Formula & Symmetry & System & Functional & Remark & Result & experiment \\
\hline
monoclinic gallium monotelluride & - & neutral Ga vacancy (V$_{\mathrm{Ga}}$), at the Ga-rich extreme & r²SCAN+rVV10 & - & E$_{form}$ 1.9 eV & - \\
wurtzite-stannite Ag$_2$HgSnS$_4$ & - & N interstitial (N$_{\mathrm{i}}$) & r²SCAN+rVV10, against HSE06's band edges & - & E$_C$ − E$_D$ 0.65 eV; deepest defect level measured from the nearest band edge 0.38 eV & - \\
B1 zirconium(IV) carbide & - & - & r2SCAN & - & density 6.55 g/cm³; energy of cohesion 7.65 eV/atom; electronic density of states at the Fermi level N(E$_F$) 0.128 per eV per atom & density 6.7 g/cm³ (fcc), cohesive energy 7.92 eV per atom (cubic, atomization energy from thermochemical data at 298 K) \\
MnB$_4$ (manganese tetraboride) & Pnnm & (101) surface & r2SCAN & - & hydrogen adsorption energy calculated with the r²SCAN functional -0.67 eV; sulfur adsorption energy calculated with the r²SCAN functional -1.66 eV; r2SCAN adsorption energy of H relative to that of S 0.98 eV & - \\
CsSrP & P4/nmm & gap: HSE06, wavelength: 589, thickness: 500 & an independent-particle absorption spectrum (r²SCAN, shifted to HSE06's gap) & - & calculated absorption onset relative to the band gap 0.25 eV; refractive index at 589 nm 2.76; birefringence Δn at 589 nm 0.026 & - \\
Sr$_3$Bi$_2$O & Cmcm & (111) surface & r2SCAN & - & surface formation energy 0.5 J/m2 & - \\
Ag2BeSnS4 & I-42m & - & DD-RSH-CAM with spin-orbit coupling & - & calculated smallest vertical gap relative to the band gap E$_g$, both from DD-RSH-CAM 0.00 eV & - \\
NpPd$_8$ & I4/mmm & (101) surface & r2SCAN & - & surface formation energy 1.6 J/m2 & - \\
Pd$_4$Ag$_4$Au & I4/mmm & (301) surface & r2SCAN & - & hydrogen adsorption energy calculated with the r²SCAN functional -0.63 eV; sulfur adsorption energy calculated with the r²SCAN functional -1.576 eV; r2SCAN adsorption energy of H relative to that of S 0.95 eV & - \\
Ni7SnGe12O32 & Cm & - & r²SCAN+U & the magnetic order is undecided & total magnetic moment per atom 0.0 μB per atom & - \\
La4YTe7 & C2/m & (001) surface & r2SCAN & on the second side of (001), O next to La, H to La and Te & E$_a$(H$_2$O* dissociation, r2SCAN) 0.89 eV; r2SCAN transition-state energy for H$_2$O dissociation -0.087 eV & - \\
Ca$_2$Al$_2$O$_5$ (C2A) & Ima2 & - & an estimate of Ce³⁺'s light (PBEsol ΔSCF and a learned potential's force constants) & - & estimated Ce³⁺ Stokes shift 0.78 eV; est. emission FWHM per band (Ce³⁺ doublet, 300 K) 358 meV & - \\
GaSiO$_3$ & I4$_1$/a & - & HSE06 & - & calculated direct band gap 4.42 eV; calculated band gap in the presence of spin-orbit coupling 4.39 eV & - \\
ScMnPt$_6$ & Fm$\bar{3}$m & - & r2SCAN & - & maximum local moment m$_{max}$ 4.17 Bohr magnetons; volume magnetization μ$_{0M}$ 0.00 T; Fermi-level spin polarization magnitude 0.00 %; min(E$_{non}$-FM) − E$_{FM}$ -18 meV per magnetic atom & - \\
ZnAlAsSe & R3m & start: r²SCAN & GW (G₀W₀@r²SCAN) & - & calculated energy gap 2.9 eV & - \\
La$_5$Th$_3$N$_8$ & R$\bar{3}$m & - & r2SCAN & - & ΔE$_f$ -1.7 eV/atom & - \\